First-principles data

- YCuW2O8 (P-1): BEEF-vdW E_form -2.32 eV per atom
- ScS (P63/mmc): DFT (LDA) (remark: doubtful: it includes the strain energy of another functional's geometry) E_form -2.23 eV per atom; vs measured: ScS (Fm-3m): formation enthalpy = -413 kJ/mol (powder, 298 K, mass-loss Knudsen effusion)